First-principles data

1. NiB$_4$O$_7$ (Ama2): r2SCAN+U largest atomic moment 1.71 μB, magnetisation 0.00 T, lead of parallel spins over the best other order -8 meV per magnetic atom
2. MnFeGe2 (P21), double counting: fixed, bands: r2scan, kelvin: 600: r2SCAN+DMFT at 600 K with a fixed double counting resistivity's change with a tenth of the assumed scattering rate 1 %, paramagnet's electronic thermal conductivity at 600 K by DMFT 5.9 W/(m K)
3. YSb$_3$S$_6$ (Pmn2$_1$): TASK calculated band gap 1.9 eV
4. GaPON$_2$ (P2$_1$), temperature: 300, bands: hse06, carriers: electrons, doping: 19: phonons at Γ and the response to a field (r2SCAN) static permittivity, as AMSET was given it 6.9, polar phonon's effective energy 71 meV
5. Mo$_2$Ge$_3$Te (Cm): DFT-HSE06 energy of formation 0.0 eV/atom
6. intermetallic BaPd$_5$ (P6/mmm), (11$\bar{2}$0)-oriented surface: DFT-r2SCAN surface energy 1.3 J/m2
7. potassium platinum oxide (KPt$_2$O$_3$) (R$\bar{3}$m), (0001)-oriented surface: r2SCAN+rVV10 surface energy 0.5 J/m2
8. intermetallic Ca$_4$TlPb$_3$ (Im$\bar{3}$m): DFT-PBEsol energy of formation -0.5 eV/atom
9. monazite-type lanthanum orthovanadate: DFT-r2SCAN volume 14 Å³/atom; vs measured: volume 13.90 Å³/atom (293 K, diffraction)
10. ordered AgAuGa$_{0.4}$Al$_{6.6}$N$_7$ (P3m1): DFT-r2SCAN energy of formation -1.4 eV/atom
11. titanium thallium carbide (Ti$_2$TlC) (R$\bar{3}$m), spin-orbit: if heavy: Ziman's formula (on r2SCAN's electron-phonon coupling, with PBEsol's spin-orbit correction) rise of the phonon-limited resistivity with temperature at 300 K in r2SCAN, with any correction for spin-orbit coupling 0.416 % per K
12. Al$_6$TeO$_{12}$ (P$\bar{3}$1c), temperature: 300: DFT-r2SCAN lattice thermal conductivity in its best direction at 300 K by the Boltzmann equation in r2SCAN 19.39 W/(m K), mean lattice thermal conductivity with one isotope of each element at 300 K by the Boltzmann equation in r2SCAN 19.40 W/(m K), share of the heat-carrying phonons' scattering that is by four-phonon collisions at 300 K by the Boltzmann equation in r2SCAN 1.8 %, free path beyond which half of the heat is carried at 300 K by the Boltzmann equation in r2SCAN 74.9 nm, lattice thermal conductivity along a at 300 K by the Boltzmann equation in r2SCAN 19.07 W/(m K), lattice thermal conductivity along b at 300 K by the Boltzmann equation in r2SCAN 19.07 W/(m K)
13. magnesium cobalt hydride (Mg$_2$CoH$_6$) (Fm$\bar{3}$m): DFT-r2SCAN energy of formation -0.2 eV/atom
14. thallium aluminum antimonide (TlAlSb$_2$) (I$\bar{4}$2d), temperature: 300: Boltzmann equation in PET-MAD, on a structure that the potential relaxed and DFT didn't share of the lattice thermal conductivity that is tunnelling between modes at 300 K by the Boltzmann equation in a learned potential 2.00 %, share of the heat-carrying phonons' scattering that is by four-phonon collisions at 300 K by the Boltzmann equation in a learned potential 19.0 %, free path beyond which half of the heat is carried at 300 K by the Boltzmann equation in a learned potential 190.8 nm, lattice thermal conductivity along a at 300 K by the Boltzmann equation in a learned potential 4.54 W/(m K), lattice thermal conductivity along b at 300 K by the Boltzmann equation in a learned potential 4.54 W/(m K), lattice thermal conductivity along c at 300 K by the Boltzmann equation in a learned potential 3.88 W/(m K)
15. Sc$_6$AsSe$_5$ (C2/m): DFT-r2SCAN energy of formation -1.8 eV/atom
16. CaTi$_3$W$_2$Fe$_3$Co$_2$As$_6$ (P3m1), temperature: 300: Boltzmann equation in PET-MAD, on a structure that the potential relaxed and DFT didn't share of the lattice thermal conductivity that is tunnelling between modes at 300 K by the Boltzmann equation in a learned potential 2.53 %, share of the heat-carrying phonons' scattering that is by four-phonon collisions at 300 K by the Boltzmann equation in a learned potential 2.9 %, free path beyond which half of the heat is carried at 300 K by the Boltzmann equation in a learned potential 31.0 nm, lattice thermal conductivity along a at 300 K by the Boltzmann equation in a learned potential 10.39 W/(m K), lattice thermal conductivity along b at 300 K by the Boltzmann equation in a learned potential 10.39 W/(m K), lattice thermal conductivity along c at 300 K by the Boltzmann equation in a learned potential 3.42 W/(m K)